compound, symmetry, system, method, result, expt.
cubic potassium niobate, -, at p = 16 GPa, AFQMC, volume 11.8 Å³ per atom, KNbO3 (P4mm) at ambient pressure: volume 12.98 Å³/atom (diffraction)
SbSeBr, P63mc, on the lattice of SbSeCl, r2SCAN+D3(BJ), calculated band gap 0.97 eV, "unstrained SbSeBr (SbSI type, Pnma): band gap 1.84 eV"